formula  space group  case  method  remark  result  experimental value
Ta2AsP  Imm2  Nb substituting for Ta (next to 2 As and 4 P), 10% Nb  GGA-PBEsol  -  density of states within about 0.4 eV of the Fermi level 0.194 states/eV per atom  -
BiRh$_2$  Fm-3m, #225  Bi-site Pb, 1/8 substitution  rev-vdW-DF2  -  density of states within about 0.4 eV of the Fermi level 0.582 states/eV per atom  -
Pt$_5$La  P6/mmm, #191  La-site Ba, with 25% barium  WC  -  density of states within about 0.4 eV of the Fermi level 0.679 states/eV per atom  -
VSiC2  P3m1  In substituting for Si (site 2 of 2), 1 in 8  GGA-PBE  doubtful: the average over energy may be far from the value at the Fermi level itself, and can even change the other way  density of states within about 0.4 eV of the Fermi level 0.434 states/eV per atom  -
WNbS$_2$Se$_2$  P3m1, #156  -  GFN1-xTB (tight binding)  -  density of states within about 0.4 eV of the Fermi level 0.542 states/eV per atom  -
BeGePAs  R3m, #160  -  DFT-LDA  -  density of states within about 0.4 eV of the Fermi level 0.099 states/eV per atom  -
hcp Zn  -  -  r²SCAN  -  density of states within about 0.4 eV of the Fermi level 0.167 states/eV per atom  -
Al$_5$In  C2/m, #12  -  GGA-PBE  -  density of states within about 0.4 eV of the Fermi level 0.392 states/eV per atom  -
antifluorite Rh$_2$P  -  -  GGA-PBE  -  density of states within about 0.4 eV of the Fermi level 0.331 states/eV per atom  -
BeAgP  P4/nmm, #129  -  optB88-vdW  -  density of states within about 0.4 eV of the Fermi level 0.063 states/eV per atom  -
NbZr$_3$Hf$_2$N$_6$  P3m1, #156  Zr-site Ta (site 3 of 3), with 16.7% tantalum  GGA-PBEsol  -  density of states within about 0.4 eV of the Fermi level 0.283 states/eV per atom  -
FeB-type TiSi  Pnma, #62  neutral H interstitial, periodic cell with 32 atoms  optB86b-vdW  -  density of states within about 0.4 eV of the Fermi level 0.416 states/eV per atom  -
CsCl-type RuAl  -  -  r²SCAN  -  density of states within about 0.4 eV of the Fermi level 0.698 states/eV per atom; shear modulus (Hill average) 117.3 GPa; Young's modulus (Hill average) 299.1 GPa; elastic constant C11 346.9 GPa; elastic constant C12 158.4 GPa; elastic constant C44 135.9 GPa  shear modulus 106 GPa (polycrystal, experimental column of Table 8), Young's modulus 267 GPa
AlNi$_6$Ti  P4/mmm, #123  -  GGA-PBE  doubtful  density of states within about 0.4 eV of the Fermi level 0.584 states/eV per atom  -
Si$_3$CGe$_2$  Cm, #8  -  r2SCAN+D3(BJ)-ATM  -  density of states within about 0.4 eV of the Fermi level 0.059 states/eV per atom  -
Co$_3$RuSi$_4$  R3, #146  -  WC  doubtful  density of states within about 0.4 eV of the Fermi level 0.523 states/eV per atom; spin polarisation near the Fermi level -19.34 %  -